Nb3Mn2Si (Fd-3m) was studied in GGA-PBE, where its a-axis length equals 11.26 Å.

face-centered cubic Li was studied in GGA-PBE, where its elastic stiffness c44 equals 11.36 GPa and its VRH Poisson's ratio equals 0.324. In the lab, Li (bcc, Im-3m) shows a Poisson's ratio of 0.36.

Within GGA-PBE, Sc3Ni20B6 (#225) is found to have a total magnetic moment per atom of 0.00 μ_B/atom.

Within GGA-PBEsol, Mo2Ni3P (P63/mmc) is found to have a computed E_g of 0.00 eV.

Within PET-OMAD-S (machine-learned potential), Ti4CN3 (#123) is found to have a G_VRH of 174.7 GPa, a polycrystalline Young's modulus (Hill) of 431.2 GPa, an elastic stiffness c11 of 495.9 GPa, an elastic stiffness c12 of 202.8 GPa, an elastic stiffness c13 of 116.5 GPa and an elastic stiffness c33 of 571.5 GPa.

Within HSE06@PBE, CdZn3O4 (#156) (ε_biax = -1.5% in the (0001) plane) is found to have a computed E_g of 1.70 eV. Measurements on CdZn3O4 (alloy, P63mc) find a band gap of 2.46 eV (film, near-band-edge luminescence).

Within PET-OMat-S (machine-learned potential), PbSiCSn (P3m1) (remark: without LO-TO splitting) is found to have a top zone-centre optical mode of 759 cm-1.

Fe2CoNi (R-3m) was studied in LAK, where its N(E) within ~0.2 eV of E_F equals 0.808 states/eV per atom, its Fermi velocity averaged over the Fermi surface equals 3.461 10⁵ m/s, its spin polarisation near the Fermi level equals -71.57 % and its highest spin moment of any atom equals 2.860 μ_B.

NaAlSi (#129) was studied in PBE+D3(BJ), where its computed E_g equals 0.00 eV. Experiment gives it a band gap of 0 eV (a metal, no gap).

PbBiGaTe4 (#119) was studied in MACE-MPA-0 (machine-learned potential) (remark: without LO-TO splitting), where its top zone-centre optical mode equals 167 cm-1.

Sr3Hf2SnO9 (P4/mmm) was studied in GGA-PBE, where its E_f equals -2.98 eV/atom.

1T-PdTe2 (ε_biax = +1% in the (0001) plane) was studied in MACE-MPA-0 (machine-learned potential), where its strain energy per atom equals 1.550 meV per atom and its mean in-plane normal stress in the tension-positive convention equals 0.973 GPa.